Calculated properties

C15 NbCo2 by DFT (r2SCAN) -> shear modulus 87.8 GPa, E 231 GPa, Poisson's ratio σ 0.32, theoretical density 8.99 g/cm³, inverse volume compressibility 211 GPa, universal anisotropy index A^U 0.77; vs experiment: Young's modulus = 290 GPa (nanoindentation)
V4WRu5 (P4/mmm, tetragonal) by DFT (r2SCAN) -> shear modulus 91.9 GPa, E 248 GPa, Poisson's ratio σ 0.35, theoretical density 10.8 g/cm³, inverse volume compressibility 272 GPa, universal anisotropy index A^U 0.31
AsTeSe4 (C2/m, monoclinic) by r²SCAN+rVV10 -> shear modulus 14.3 GPa, E 38.0 GPa, Poisson's ratio σ 0.33, theoretical density 5.73 g/cm³, inverse volume compressibility 32.2 GPa, universal anisotropy index A^U 2.8
Na5Nd4Si4O16F (I-4, tetragonal) by DFT (r2SCAN) -> shear modulus 42.6 GPa, E 112 GPa, Poisson's ratio σ 0.32, theoretical density 4.60 g/cm³, inverse volume compressibility 101 GPa, universal anisotropy index A^U 0.15
Ca3Mg2In3 (Immm, orthorhombic) by DFT (r2SCAN) -> shear modulus 26.7 GPa, E 64.4 GPa, Poisson's ratio σ 0.21, theoretical density 4.03 g/cm³, inverse volume compressibility 35.6 GPa, universal anisotropy index A^U 0.69
Ba6Sr2RhPd (Fm-3m, cubic) by DFT (r2SCAN) -> shear modulus 9.3 GPa, E 23.0 GPa, Poisson's ratio σ 0.24, theoretical density 3.98 g/cm³, inverse volume compressibility 14.9 GPa, universal anisotropy index A^U 0.03
RhZn2 (Cmcm, orthorhombic) by DFT (r2SCAN) -> shear modulus 68.2 GPa, E 179 GPa, Poisson's ratio σ 0.32, theoretical density 9.63 g/cm³, inverse volume compressibility 161 GPa, universal anisotropy index A^U 0.49
Y2Ru3Zn (R-3m, rhombohedral) by DFT (r2SCAN) -> shear modulus 43.1 GPa, E 118 GPa, Poisson's ratio σ 0.36, theoretical density 8.51 g/cm³, inverse volume compressibility 142 GPa, universal anisotropy index A^U 0.64
Bi2Se2S (R3m, rhombohedral) by r²SCAN+rVV10 -> shear modulus 20.5 GPa, E 51.3 GPa, Poisson's ratio σ 0.25, theoretical density 7.19 g/cm³, inverse volume compressibility 30.6 GPa, universal anisotropy index A^U 1.6
Cs2SnF4 (Cmcm, orthorhombic) by DFT (r2SCAN) -> shear modulus 7.7 GPa, E 19.0 GPa, Poisson's ratio σ 0.23, theoretical density 4.20 g/cm³, inverse volume compressibility 11.4 GPa, universal anisotropy index A^U 0.52
TaWO4 (Cmmm) by r²SCAN+U -> shear modulus 77.8 GPa, E 210 GPa, Poisson's ratio σ 0.35, theoretical density 9.88 g/cm³, inverse volume compressibility 232 GPa, universal anisotropy index A^U 6.0
chlorosodalite (Na4Al3Si3O12Cl) by DFT (r2SCAN) -> shear modulus 30.6 GPa, E 78.3 GPa, Poisson's ratio σ 0.28, theoretical density 2.31 g/cm³, inverse volume compressibility 59.1 GPa, universal anisotropy index A^U 0.16; vs experiment: density = 2.3 g/cm³ (sodalite), bulk modulus = 52 GPa (sodalite, single crystal, K' assumed 4, DAC single-crystal XRD)
NdZnTl (P63/mmc, hexagonal) by DFT (r2SCAN) -> shear modulus 46.8 GPa, E 113 GPa, Poisson's ratio σ 0.21, theoretical density 9.28 g/cm³, inverse volume compressibility 63.3 GPa, universal anisotropy index A^U 0.37
NbMnNi4 (C2/m, monoclinic) by DFT (r2SCAN) -> shear modulus 74.5 GPa, E 198 GPa, Poisson's ratio σ 0.33, theoretical density 8.75 g/cm³, inverse volume compressibility 190 GPa, universal anisotropy index A^U 1.8
Ca2Ru3O8 (C2/m, monoclinic) by DFT (r2SCAN) -> shear modulus 47.5 GPa, E 128 GPa, Poisson's ratio σ 0.34, theoretical density 5.11 g/cm³, inverse volume compressibility 134 GPa, universal anisotropy index A^U 0.60
InAlF6 (R-3, rhombohedral) by DFT (r2SCAN) -> shear modulus 38.2 GPa, E 80.4 GPa, Poisson's ratio σ 0.05, theoretical density 4.25 g/cm³, inverse volume compressibility 24.2 GPa, universal anisotropy index A^U 3.9
GeSi7O16 (P3121, trigonal) by DFT (r2SCAN) -> shear modulus 40.9 GPa, E 91.8 GPa, Poisson's ratio σ 0.12, theoretical density 2.86 g/cm³, inverse volume compressibility 40.0 GPa, universal anisotropy index A^U 0.90
SmAg2Ge2 (I4/mmm, tetragonal) by DFT (r2SCAN) -> shear modulus 46.4 GPa, E 119 GPa, Poisson's ratio σ 0.29, theoretical density 8.51 g/cm³, inverse volume compressibility 92.6 GPa, universal anisotropy index A^U 0.11
LaFe2SnO6 (P1, triclinic) by r²SCAN+U -> shear modulus 57.2 GPa, E 152 GPa, Poisson's ratio σ 0.33, theoretical density 6.24 g/cm³, inverse volume compressibility 140 GPa, universal anisotropy index A^U 0.40
Ca3Cu2 (P4/mbm, tetragonal) by DFT (r2SCAN) -> shear modulus 14.0 GPa, E 36.8 GPa, Poisson's ratio σ 0.32, theoretical density 3.14 g/cm³, inverse volume compressibility 33.9 GPa, universal anisotropy index A^U 0.32
C14H15ClO2S (P-1, triclinic) by r²SCAN+rVV10 -> shear modulus 6.3 GPa, E 16.3 GPa, Poisson's ratio σ 0.29, theoretical density 1.53 g/cm³, inverse volume compressibility 12.8 GPa, universal anisotropy index A^U 1.6
SnB2S4 (P21/c) by DFT (r2SCAN) -> shear modulus 22.8 GPa, E 57.1 GPa, Poisson's ratio σ 0.25, theoretical density 3.39 g/cm³, inverse volume compressibility 34.0 GPa, universal anisotropy index A^U 2.2
C14H14S2 (P21, monoclinic) by r²SCAN+rVV10 -> shear modulus 3.7 GPa, E 9.9 GPa, Poisson's ratio σ 0.34, theoretical density 1.35 g/cm³, inverse volume compressibility 10.2 GPa, universal anisotropy index A^U 1.8
YRuCu (Imma) by DFT (r2SCAN) -> shear modulus 47.4 GPa, E 128 GPa, Poisson's ratio σ 0.35, theoretical density 8.27 g/cm³, inverse volume compressibility 136 GPa, universal anisotropy index A^U 0.64